According to r2SCAN, quasi-harmonic to first order, TiGeO4 (No. 65) has a r²SCAN orientation-averaged coefficient of linear thermal expansion at 300 K of 6.4 ppm/°C, a mean αL (r²SCAN, 300–1000 K) of 7.9 ppm/°C, a r2SCAN-calculated mean Grüneisen constant at 300 K of 1.46 and a thermal pressure coefficient αK_T at 300 K calculated with r²SCAN of 4.34 MPa/K.
At the hybrid DFT (HSE06) level, K2TiSi3O9 (No. 176) shows an atomic volume of 13.3 Å³/atom. In the lab, K2TiSi3O9 (P63/m) shows a volume of 13.16 Å³/atom (diffraction).
According to r2SCAN+U, Mn4AlF15 (No. 15) has an atomic volume of 12.2 Å³/atom.
According to DFT (r2SCAN), GaHfN2 (No. 12) has a D_calc of 8.98 g/cm^3, a formation energy ΔEcp relative to the most competing phases of 65 meV per atom, a cohesion energy of 5.94 eV/atom and a N(EF) of 0.12 per eV per atom.
At the r2SCAN+U level, InMoO3 (No. 161) shows a shear modulus of 69 GPa and a Young's modulus E of 185 GPa.
At the r2SCAN+rVV10 level, In2Ge3Sb2 (No. 6) shows a D_calc of 5.56 g/cm^3, a formation energy ΔEcp relative to the most competing phases of 52 meV per atom, a cohesion energy of 3.36 eV/atom and a N(EF) of 0.01 per eV per atom.
According to r2SCAN+rVV10, the (210) surface plane of LiCuTe (No. 216) has a surface energy γ of 0.75 J/m^2.
At the hybrid DFT (HSE06) level, AgMn2AlTe4 (No. 5) shows a theoretical band gap of 1.72 eV.